Calculated properties

HSE predicts that Sn3As4 (space group No. 220) has an atomic volume of 27 A^3/atom.

HSE predicts that ordered Cs0.2Rb0.8I0.8Cl0.2 (space group No. 71) has an atomic volume of 50 A^3/atom.

GGA-PBEsol predicts that ordered VGe0.5Si1.5 (space group No. 38) has an atomic volume of 13 A^3/atom.

PET-OMAD-S (machine-learned potential) gives α-Si3N4 (space group No. 159) an atomic volume of 11 A^3/atom. Experiment gives it a volume of 10.49 Å³/atom (diffraction).

r²SCAN gives GaP (space group I4/m) (at 1 GPa) an atomic volume of 18 A^3/atom. Experimentally, GaP (F-43m) at ambient pressure has a volume of 20.24 Å³/atom (diffraction).

HSE predicts that Mg3HfTi2Ir3Ga3 (space group Imm2) has an atomic volume of 15 A^3/atom.

r²SCAN gives Ca3In2As4 (space group No. 12) an atomic volume of 28 A^3/atom.

CHGNet 0.3.0 (machine-learned potential) gives Fe2Al3Ga (space group C2) (+0.5% biaxial strain in the (001) plane) an atomic volume of 13 A^3/atom.